- YZn₃Co₂ (Cmmm, orthorhombic): PBEsol volume 14.7 Å³/atom
- MgPt₂Ni (Cmmm, orthorhombic): r2SCAN+rVV10 volume 14.0 Å³/atom
- YCu₄Zn₂ (I4/mmm, tetragonal), under biaxial strain of +2.25% in the (001) plane: PBEsol volume 14.6 Å³/atom
- SiBr₄ (I-42m, tetragonal): HSE06+D3 volume 37.6 Å³/atom; vs expt.: SiBr4 (P21/c): volume = 33.91 Å³/atom (147 K, diffraction)